First-principles data

PrMoN3 [I41]; HSE06 hybrid DFT (remark: 4f levels left out); computed smallest valence-to-conduction band separation at the same k-point: 1.62 eV
Cs4Mg7Sb14 [P23]; r2SCAN+rVV10; computed smallest valence-to-conduction band separation at the same k-point: 0.75 eV
NaCl-type MgTe; HSEsol; computed smallest valence-to-conduction band separation at the same k-point: 3.15 eV; computed band gap including spin-orbit coupling: 0.77 eV; calculated density: 4.92 g/cc; signed distance to the hull of all other phases (positive above): 28 meV per atom; vs expt.: MgTe (phase not stated): band gap 3.5 eV (approximate); MgTe (wurtzite, P63mc): density 3.85 g/cm³; MgTe (zincblende, F-43m): band gap 3.4 eV (direct, low temperature)
SrFe4O7 [P312]; HSE06 hybrid DFT; computed smallest valence-to-conduction band separation at the same k-point: 3.28 eV
Ca2Ti3O8 [C2/m]; HSE06 hybrid DFT; computed smallest valence-to-conduction band separation at the same k-point: 4.63 eV
Zn2Pt3O8 [P4332]; HSE06 hybrid DFT; computed smallest valence-to-conduction band separation at the same k-point: 2.50 eV; computed band gap including spin-orbit coupling: 2.57 eV; calculated density: 9.18 g/cc; signed distance to the hull of all other phases (positive above): 65 meV per atom
SiS2 [P42/mcm]; HSE06 hybrid DFT; computed smallest valence-to-conduction band separation at the same k-point: 4.89 eV; calculated density: 1.46 g/cc; signed distance to the hull of all other phases (positive above): -441 meV per atom; vs expt.: SiS2 (Ibam): density 2020 kg/m³ (298 K)
Si3As4 [I-42m]; r2SCAN+rVV10; computed smallest valence-to-conduction band separation at the same k-point: 0.82 eV
SrB2C8 [Pnna]; HSE06 hybrid DFT; computed smallest valence-to-conduction band separation at the same k-point: 0.55 eV; calculated density: 2.42 g/cc; signed distance to the hull of all other phases (positive above): 22 meV per atom
Cs2AgIn3Te6 [C2/c]; HSE06 hybrid DFT; computed smallest valence-to-conduction band separation at the same k-point: 1.93 eV; computed band gap including spin-orbit coupling: 1.67 eV
Ba4PdAs2 [I-42d]; HSE06 hybrid DFT; computed smallest valence-to-conduction band separation at the same k-point: 0.93 eV
ordered Mg0.5Zn0.5GeAs2 [P2221]; HSE06 hybrid DFT; computed smallest valence-to-conduction band separation at the same k-point: 1.24 eV
La3Ag3Bi4 [I-43d]; HSE06 hybrid DFT; computed smallest valence-to-conduction band separation at the same k-point: 0.91 eV; calculated density: 9.33 g/cc; signed distance to the hull of all other phases (positive above): 31 meV per atom
Ti3SnO8 [C2/m]; B3LYP; computed smallest valence-to-conduction band separation at the same k-point: 4.58 eV; computed band gap including spin-orbit coupling: 4.54 eV; calculated density: 4.04 g/cc; signed distance to the hull of all other phases (positive above): 100 meV per atom
Y2O2S [Immm]; HSE06 hybrid DFT; computed smallest valence-to-conduction band separation at the same k-point: 4.51 eV; calculated density: 4.18 g/cc; signed distance to the hull of all other phases (positive above): 64 meV per atom; vs expt.: Y2O2S (trigonal, P-3m1): density 4.86 g/cm³ (293 K)
Cd4In2SiAs6 [P212121], no spin; r2SCAN+rVV10; computed smallest valence-to-conduction band separation at the same k-point: 0.07 eV
Cu3Au3Ta2Te8 [R3m]; HSE06 hybrid DFT; computed smallest valence-to-conduction band separation at the same k-point: 1.87 eV
CaHf2O2N2 [R-3m]; HSE06 hybrid DFT; computed smallest valence-to-conduction band separation at the same k-point: 4.01 eV
Pb3Bi2Te6 [C2/m]; HSE06 hybrid DFT; computed smallest valence-to-conduction band separation at the same k-point: 0.91 eV
BeZr6Cl12 [P-1]; HSE06 hybrid DFT; computed smallest valence-to-conduction band separation at the same k-point: 1.70 eV
CsYHf2Te6 [Cmc21]; HSE06 hybrid DFT; computed smallest valence-to-conduction band separation at the same k-point: 1.75 eV
Li3MgNiO2F3 [P4/nmm]; r2SCAN meta-GGA; computed smallest valence-to-conduction band separation at the same k-point: 2.98 eV
InS [P2/m]; HSE06 hybrid DFT; computed smallest valence-to-conduction band separation at the same k-point: 2.47 eV; computed band gap including spin-orbit coupling: 2.22 eV; vs expt.: InS (orthorhombic, Pnnm): smallest direct gap 2.58 eV (single crystal, 10 K, optical absorption); InS (β, orthorhombic, Pnnm): band gap 2.07 eV (indirect)
La2O2(O2) [C2/m]; HSE06 hybrid DFT; computed smallest valence-to-conduction band separation at the same k-point: 5.44 eV